We ran DFT (r2SCAN) on rhombohedral InAlPSb (R3m, #160) and found that its calculated band gap is 0.0 eV.
When Pb2SnSSe2 (P-3m1) (+2% biaxial strain in the (10-10) plane) is calculated with DFT (r2SCAN), the lattice constant c is 10.71 Å, the density is 7.043 g/cm³, the mean distance to the nearest neighbour is 3.007 Å, the shortest distance from Sn to its first shell of neighbours is 3.019 Å, the longest distance from Sn to its first shell of neighbours is 3.044 Å and the strain normal to the (10-10) plane is -1.774 %.
When HfZr3Cu2 (P4mm) is calculated with AM05, the volume is 19 Å³/atom.
We ran HISS on ZnNiSb2 (P-3m1) and found that its density of states within about 0.2 eV of the Fermi level is 0.318 states/eV per atom and its mean Fermi velocity is 7.132 10⁵ m/s.
We ran DFT (r2SCAN) on CuPt-ordered Ga0.5Al0.5As and found that its volume is 23 Å³/atom.
When tetragonal VCo3Al2 (P4/mmm, #123) is calculated with MS2 (remark: doubtful: it includes the strain energy of another functional's geometry), the energy of formation is -0.5 eV/atom.
We ran SOGGA on monoclinic Ti2V2N3 (C2/m, #12) and found that its energy of formation is -1.6 eV/atom.
When orthorhombic NaYSeTe (I212121, #24) ((001) plane strained biaxially by +0.8%) is calculated with DFT (r2SCAN), the longest distance from Te to its first shell of neighbours is 3.160 Å and the strain normal to the (001) plane is -1.780 %.
When tetragonal Cu2CaGeSe4 (I-42m, #121) is calculated with OFR2, the energy of formation is -0.6 eV/atom.
When orthorhombic SrBiAgSe3 (Cmcm, #63) is calculated with DFT (PBEsol) (remark: without LO-TO splitting), the top optical phonon is 164 cm-1.
We ran hybrid DFT (HSE06) on tetragonal Hf2VAu (P4/mmm, #123) and found that its energy of formation is -0.2 eV/atom.
We ran LAK on rhombohedral Zr3N4 (R-3m, #166) and found that its volume is 13 Å³/atom. Experiment gives Zr3N4 (I-43d) a volume of 10.94 Å³/atom (diffraction).